First-principles data

crystal; theory; lattice constant a [Å]; lattice constant c [Å]; experiment
hcp Lu; r2SCAN0; 3.515; 5.677; a = 3.51, c = 5.567 Å (diffraction)